Calculated properties

Formula & Space group & Method & est. first 4f-to-5d transition energy of Ce(III) in absorption [eV] \\
\hline
Li8Ca5MgSi4N12 & C2/m & PBEsol ΔSCF, scaled to measurement & 2.42 \\